- LaYbYHfSe6 in R3: HSE calculated bandgap 1.67 eV
- cubic thorium oxide sulfide (ThOS) in P213: HSE calculated bandgap 4.44 eV [measured: ThOS (P4/nmm): band gap 2.22 eV (single crystal, single-crystal optical absorption)]
- orthorhombic BaYPt2 in Pmmn: r²SCAN atomic volume 26.1 A^3/atom
- tetragonal MnGaSbO6 in P42nm, element: O: r²SCAN+U surface oxygen vacancy formation energy 0.05 eV
- Fe3Pd in Fm-3m: r²SCAN K0 179 GPa
- triclinic Na3LiMo6Se8 in P-1: r²SCAN K0 45 GPa
- orthorhombic Pd2Se3 in Pmmn: HSE calculated smallest direct gap 1.02 eV
- rhombohedral Zn2AuAlSe4(10-17) surface in R-3m: r²SCAN γ_surf 0.39 J/m^2
- wurtzite-derived Zn2SbN3 in Cmc21, (100) surface: the study of adsorption in HSE06+D4 (starting from r²SCAN+rVV10's structures) ΔE_ads of O (HSE06-D4) 2.64 eV, ΔE_ads of S (HSE06-D4) 0.10 eV, HSE06-D4 adsorption energy of O relative to that of S 2.54 eV
- Cu5Si in P21: r²SCAN K0 163 GPa
- NaBeAs in P63/mmc: r²SCAN+rVV10 shear elastic modulus 39 GPa, modulus of elasticity in tension 92 GPa
- tetragonal Rb2Mg2SbAs in P4mm, gap: HSE06, wavelength: 589, thickness: 500: r²SCAN with independent particles and HSE06's gap difference in optical absorption threshold between polarizations 0.49 eV, optical absorption coefficient α at 589 nm 2.55 per μm, theoretical maximum solar cell efficiency for a film 500 nm thick 24.6 %, independent-particle electronic dielectric constant 6.82
- orthorhombic Y2CrO6 in Pnma: r²SCAN atomic volume 13.3 A^3/atom
- monoclinic Mn5Sc3Ti4O16 in P2/m: r²SCAN (remark: the magnetic order is undecided) maximum on-site magnetic moment 4.09 Bohr magnetons, magnetization 0.07 T, magnitude of the spin polarization at the Fermi level 100 %, energy gain of the FM state over the most stable alternative spin configuration -16 meV per magnetic atom
- hexagonal K2Au in P63/mmc: r²SCAN+rVV10 atomic volume 47.4 A^3/atom
- tetragonal CoPd2 in P4/nmm: r²SCAN magnetic moment 0.84 μB per atom